{"compound": "PdAg2 intermetallic", "space_group": "Pnma, orthorhombic", "method": "DFT (PBEsol)", "volume [Å³ per atom]": 16.1}
{"compound": "A15 trimolybdenum silicide", "method": "WC", "volume [Å³ per atom]": 14.5, "lab value": "volume = 14.61 Å³/atom (diffraction)"}
{"compound": "SnSiC4N8", "space_group": "P-43m", "method": "r2SCAN meta-GGA", "volume [Å³ per atom]": 24.2}
{"compound": "Cs2TcBr6 (cesium technetium bromide)", "space_group": "Fm-3m, cubic", "method": "r2SCAN meta-GGA", "volume [Å³ per atom]": 34.2}
{"compound": "S1 Se3 Sn1 Zr1", "space_group": "Pmn2_1, orthorhombic", "method": "rev-vdW-DF2", "volume [Å³ per atom]": 25.6}
{"compound": "V7Mo2 intermetallic", "space_group": "C2/m, monoclinic", "method": "PET-OMAD-S (machine-learned potential)", "volume [Å³ per atom]": 13.4}
{"compound": "antiferrodistortive strontium titanium oxide", "method": "SevenNet-0 (machine-learned potential)", "volume [Å³ per atom]": 12.3, "lab value": "volume = 11.84 Å³/atom (diffraction)"}
{"compound": "Hf6Zr2C4N", "space_group": "C2/m", "method": "HSE06 hybrid DFT", "volume [Å³ per atom]": 15.2}
{"compound": "Cl1 S1 Sc1", "space_group": "Pmmn, orthorhombic", "method": "HSE06+D3", "volume [Å³ per atom]": 23.7}
{"compound": "IrPt2AgO6 (iridium platinum silver oxide)", "space_group": "R3, rhombohedral", "method": "DFT (PBEsol)", "volume [Å³ per atom]": 11.7}
{"compound": "ordered Ba0.5Sr1.5Zn", "space_group": "C2/m, monoclinic", "method": "r2SCAN meta-GGA", "volume [Å³ per atom]": 42.6}
{"compound": "Ag1 Cs5 O2 Te1", "space_group": "P4/mmm, tetragonal", "method": "r2SCAN meta-GGA", "volume [Å³ per atom]": 39.5}